DFT results

With TPSS, we obtain for Nb2AsP in Imm2 (+1.6% biaxial strain in the (001) plane) (remark: doubtful) a density of states within about 0.2 eV of the Fermi energy of 0.166 states/eV per atom and a mean carrier speed at the Fermi energy of 3.250 10⁵ m/s. Calculations on PdCs2F4 in I4/mmm (on the lattice of Cs2CuF4) with LDA yield a density of states within about 0.2 eV of the Fermi energy of 0.249 states/eV per atom. Calculations on B2 RhMg with PBEsol (remark: doubtful) yield a density of states within about 0.2 eV of the Fermi energy of 0.620 states/eV per atom. Calculations on Sn3ZnO4 in Pm-3m with PBE yield a density of states within about 0.2 eV of the Fermi energy of 0.237 states/eV per atom. With LDA, we obtain for Ni4GeSi3 in Pm a density of states within about 0.2 eV of the Fermi energy of 0.300 states/eV per atom. Calculations on a sheet of VWS2Se2 (on the lattice of NbWS2Se2) with PBE (remark: doubtful: the average over energy may be far from the value at the Fermi level itself, and can even change the other way) yield a density of states within about 0.2 eV of the Fermi energy of 0.451 states/eV per atom. Calculations on Pt3Sc in Pm-3m (on the lattice of GdPt3) with PBE yield a density of states within about 0.2 eV of the Fermi energy of 0.767 states/eV per atom and a mean carrier speed at the Fermi energy of 3.574 10⁵ m/s. With PBEsol, we obtain for a nanosheet of NbOSe a density of states within about 0.2 eV of the Fermi energy of 1.196 states/eV per atom. With PBE, we obtain for TiCaNP in R3m a density of states within about 0.2 eV of the Fermi energy of 0.247 states/eV per atom and a mean carrier speed at the Fermi energy of 5.033 10⁵ m/s. With PBE+D3(BJ), we obtain for ZnSiAsSb in R3m (+1% biaxial strain in the (0001) plane) a density of states within about 0.2 eV of the Fermi energy of 0.322 states/eV per atom and a mean carrier speed at the Fermi energy of 4.308 10⁵ m/s. With WC, we obtain for PdPtW6 in P4/mmm a density of states within about 0.2 eV of the Fermi energy of 0.810 states/eV per atom. Calculations on corundum-type Ti2O3 in R-3c with PW91 (remark: doubtful) yield a density of states within about 0.2 eV of the Fermi energy of 0.407 states/eV per atom. With r2SCAN, we obtain for HfTiSi2 in Pmc21 (+1.2% uniaxial strain along [100]) a density of states within about 0.2 eV of the Fermi energy of 0.237 states/eV per atom. With PBEsol, we obtain for Co2Pt2GeSi3 in Pm (-1.2% biaxial strain in the (001) plane) a density of states within about 0.2 eV of the Fermi energy of 0.213 states/eV per atom, an energy difference ΔE with respect to the unstrained lattice of 4.224 meV per atom and an average in-plane stress (σxx + σyy)/2 (tensile > 0) of -4.221 GPa. With r2SCAN, we obtain for breithauptite (NiSb) a density of states within about 0.2 eV of the Fermi energy of 0.451 states/eV per atom and a mean carrier speed at the Fermi energy of 6.611 10⁵ m/s. Calculations on Sn3Au3Si in Cm with r²SCAN+rVV10 yield a density of states within about 0.2 eV of the Fermi energy of 0.334 states/eV per atom. With AM05, we obtain for a nanosheet of ZrHfSe2Te2 (remark: doubtful) a density of states within about 0.2 eV of the Fermi energy of 0.194 states/eV per atom. With PBEsol, we obtain for SnN in Fm-3m a density of states within about 0.2 eV of the Fermi energy of 0.455 states/eV per atom, a mean carrier speed at the Fermi energy of 8.157 10⁵ m/s, a Hill-averaged shear modulus GH of 51.87 GPa, an E_Hill of 139.1 GPa, an elastic stiffness constant C11 of 215.9 GPa and an elastic stiffness constant C12 of 110.6 GPa. Calculations on NiPt in R-3m with PBE yield a density of states within about 0.2 eV of the Fermi energy of 1.406 states/eV per atom, a mean carrier speed at the Fermi energy of 3.423 10⁵ m/s, a degree of spin polarisation around EF of -64.65 % and a largest atomic spin magnetic moment of 0.814 μB. In experiments on Ni0.5Pt0.5 (alloy, Fm-3m), the ordered moment is 0.28 μB (for Ni, magnetic diffuse neutron scattering). Calculations on a nanosheet of SnTiSe4 (+4% biaxial strain in its plane) with PBE (remark: doubtful) yield a density of states within about 0.2 eV of the Fermi energy of 0.314 states/eV per atom. Calculations on TaTi2VSi4 in Pmmm with r2SCAN yield a density of states within about 0.2 eV of the Fermi energy of 0.489 states/eV per atom. Calculations on MoNbS4 in R3m (+0.8% uniaxial strain along [1-100]) with PBE+D3(BJ) yield a density of states within about 0.2 eV of the Fermi energy of 0.418 states/eV per atom, an energy difference ΔE with respect to the unstrained lattice of 0.524 meV per atom and a uniaxial stress (+ tensile, − compressive) of 1.442 GPa. Calculations on Cd2AsF in R3m (at 2 GPa) with LDA (remark: doubtful: it relaxed to a cell whose proportions differ from the given one's by over 8%) yield a density of states within about 0.2 eV of the Fermi energy of 0.067 states/eV per atom. With optB86b-vdW, we obtain for InH2F in P4/mmm (+0.75% uniaxial strain along [001]) a density of states within about 0.2 eV of the Fermi energy of 0.067 states/eV per atom.